Computed values

DFT-r2SCAN gives Al2Te3 [R-3c] a cell volume per atom of 27.0 Å³ per atom.
DFT (LDA) gives α-SnS [Pnma] (+1.6% biaxial strain in the (001) plane) a calculated Eg (direct) of 1.185 eV. As measured, unstrained SnS (orthorhombic, Pnma) has a smallest direct gap of 1.3 eV.
TPSS gives K₂Zr₂O₅ [C2/m] an electron effective mass m* of 0.54 mₑ.
SG4 gives CeNiAl [P-62m] (remark: doubtful: the average over energy may be far from the value at the Fermi level itself, and can even change the other way) a density of electronic states g(E) within roughly 0.2 eV on either side of the Fermi level of 1.178 states/eV per atom.
DFT-r2SCAN gives RbGeO [I4/mmm] (at 2 GPa) a lattice parameter a of 3.895 Å, a c-axis length of 19.26 Å, a ρ_calc of 3.957 g/cm³, a mean distance to the closest neighbouring atom of 2.108 Å, a smallest first-neighbour distance of germanium of 1.765 Å and a d_max from Ge to its first coordination shell of 1.765 Å.
rSCAN predicts that Sc2TiAs3 [P-3m1] has a density of electronic states g(E) within roughly 0.2 eV on either side of the Fermi level of 0.404 states/eV per atom.
HSE06+D3 predicts that C10H6O6 [C2/c] has a lattice parameter a of 13.10 Å, a b of 6.612 Å, a c-axis length of 10.33 Å, a ρ_calc of 1.655 g/cm³, a mean distance to the closest neighbouring atom of 1.170 Å and a conventional-cell β of 94.72 degrees. In the lab, it shows a = 13.226, b = 6.747, c = 10.358 Å (296 K, X-ray diffraction, on the paper's own axes).
DFT-r2SCAN gives yttrium titanium tantalate [P4₂nm] a formation energy from the elements of -3.44 eV atom⁻¹.
MACE-MPA-0 (machine-learned potential) gives Nb₃Ru₆AlAg₂ [Immm] a VRH shear modulus G of 79.85 GPa, a modulus of elasticity (Hill average) of 213.7 GPa, a polycrystalline Poisson's ratio ν (Hill average) of 0.338, an aggregate compressional wave velocity VP of 5.695 km/s, a vt (polycrystal) of 2.816 km/s and a Debye temperature from elastic constants of 377.4 K.
DFT-HSE06 predicts that ordered Ba₀.₅Sr₀.₅Sc₂O₄ [F-43m] has a lattice parameter a of 9.356 Å, a ρ_calc of 4.320 g/cm³ and a mean distance to the closest neighbouring atom of 2.183 Å.
DFT-r2SCAN predicts that Ca₂TeF₂ [P-3m1] (under biaxial strain of -1.5% in the (11-20) plane, other dimensions fixed) has an electron effective mass m* of 0.56 mₑ.
MACE-MPA-0 (machine-learned potential) predicts that Al2VCr2N5 [R3m] (remark: without LO-TO splitting) has a highest phonon wavenumber at q = 0 (without LO–TO splitting) of 587 cm^-1.
DFT-HSE06 gives Na2ZnSiSe4 [I-42m] a cell volume per atom of 26.3 Å³ per atom.
DFT-PBEsol gives RbCdSbCl6 [P312] a cell volume per atom of 32.3 Å³ per atom.
DFT (LDA) gives Fe3Pt2Pd [P4/mmm] (spins parallel) a net magnetization of 1.56 Bohr magnetons per atom.
DFT-PBEsol gives Sr2HfTiO6 [P4/mmm] (at 7.5 GPa) a median photon energy hν for optical transitions of 7.353 eV.